When H3Mo16Ta2Te24 in No. 2 is calculated with DFT (r2SCAN), the shear modulus is 17 GPa and the modulus of elasticity is 45 GPa.

When TiSi2 (titanium disilicide) in No. 141 is calculated with DFT (r2SCAN), the shear modulus is 114 GPa and the modulus of elasticity is 267 GPa. Measurements on TiSi2 (Fddd) find a shear modulus of 116.9 GPa (single crystal, Hill average of Nakamura's measured elastic constants) and a Young's modulus of 258.9 GPa (293 K).

When C7Ti3W4 in No. 166 is calculated with DFT (r2SCAN), the shear modulus is 251 GPa and the modulus of elasticity is 604 GPa.

We ran DFT (r2SCAN) on AuCsCu4P2Pd in No. 123 and found that its shear modulus is 23 GPa and its modulus of elasticity is 61 GPa.

We ran DFT (r2SCAN) on GeO8Si3 in No. 154 and found that its shear modulus is 39 GPa and its modulus of elasticity is 90 GPa.

We ran r2SCAN+U on Ni3V2O8 (nickel orthovanadate) in No. 14 and found that its shear modulus is 51 GPa and its modulus of elasticity is 129 GPa.

When AgBi15F32O8 in No. 1 is calculated with r2SCAN+rVV10, the shear modulus is 29 GPa and the modulus of elasticity is 75 GPa.

When BiN18Si17Ti36 in No. 187 is calculated with DFT (r2SCAN), the shear modulus is 113 GPa and the modulus of elasticity is 283 GPa.

When BaCl2Ga2Ge2Mg3O10 in No. 2 is calculated with DFT (r2SCAN), the shear modulus is 33 GPa and the modulus of elasticity is 87 GPa.

When As3Pt10Te17 in No. 8 is calculated with DFT (r2SCAN), the shear modulus is 29 GPa and the modulus of elasticity is 71 GPa.

When B6N3Sc4Ta2 in No. 164 is calculated with DFT (r2SCAN), the shear modulus is 193 GPa and the modulus of elasticity is 456 GPa.

When AgCuO2 in No. 12 is calculated with DFT (r2SCAN), the shear modulus is 18 GPa and the modulus of elasticity is 49 GPa.

When MgPo in F-43m is calculated with r2SCAN+rVV10, the shear modulus is 11 GPa and the modulus of elasticity is 30 GPa.

We ran DFT (r2SCAN) on GeSi in No. 164 and found that its shear modulus is 62 GPa and its modulus of elasticity is 150 GPa.

When AlBiO6Sr2 in No. 14 is calculated with r2SCAN+rVV10, the shear modulus is 76 GPa and the modulus of elasticity is 197 GPa.

When Bi2InLuS6 in No. 31 is calculated with r2SCAN+rVV10, the shear modulus is 20 GPa and the modulus of elasticity is 52 GPa.

When Cu2HgGeSeS3 in Cm is calculated with DFT (r2SCAN), the shear modulus is 28 GPa and the modulus of elasticity is 74 GPa.

We ran r2SCAN+rVV10 on HfO5SiSr in No. 15 and found that its shear modulus is 49 GPa and its modulus of elasticity is 130 GPa.

We ran DFT (r2SCAN) on B2BaCo2 in No. 139 and found that its shear modulus is 61 GPa and its modulus of elasticity is 152 GPa.

We ran DFT (r2SCAN) on Ca12Ir11Tc in No. 162 and found that its shear modulus is 35 GPa and its modulus of elasticity is 92 GPa.

When Ba7O24Ta8 in No. 221 is calculated with DFT (r2SCAN), the shear modulus is 108 GPa and the modulus of elasticity is 274 GPa.

We ran DFT (r2SCAN) on HfAl4Si2C6 in P-3m1 and found that its shear modulus is 148 GPa and its modulus of elasticity is 353 GPa.

We ran DFT (r2SCAN) on Cu2InY2 in No. 127 and found that its shear modulus is 33.3 GPa and its modulus of elasticity is 87.3 GPa.

When Mo5N8 in No. 10 is calculated with DFT (r2SCAN), the shear modulus is 188 GPa and the modulus of elasticity is 465 GPa.

We ran DFT (r2SCAN) on C14 LuMg2 in No. 194 and found that its shear modulus is 30 GPa and its modulus of elasticity is 75 GPa.

We ran r2SCAN+rVV10 on In2SeS2 in Cc and found that its shear modulus is 15 GPa and its modulus of elasticity is 38 GPa.

We ran r2SCAN+rVV10 on CuNiSr in No. 164 and found that its shear modulus is 7 GPa and its modulus of elasticity is 19 GPa.

When Ta8W in P-31m is calculated with r2SCAN+rVV10, the shear modulus is 71 GPa and the modulus of elasticity is 193 GPa.

We ran DFT (r2SCAN) on AlIn2Ni12Te2 in No. 107 and found that its shear modulus is 63 GPa and its modulus of elasticity is 164 GPa.

We ran DFT (r2SCAN) on ScTi2GeN2 in P63/mmc and found that its shear modulus is 128 GPa and its modulus of elasticity is 313 GPa.

When claudetite II (arsenic(III) oxide) is calculated with DFT (r2SCAN), the shear modulus is 11 GPa and the modulus of elasticity is 27 GPa. In experiments on As2O3 (amorphous), the shear modulus is 4.5 GPa and the Young's modulus is 11.9 GPa.

When Al6Ni3Ru2 in No. 71 is calculated with DFT-LDA, the shear modulus is 104 GPa and the modulus of elasticity is 261 GPa.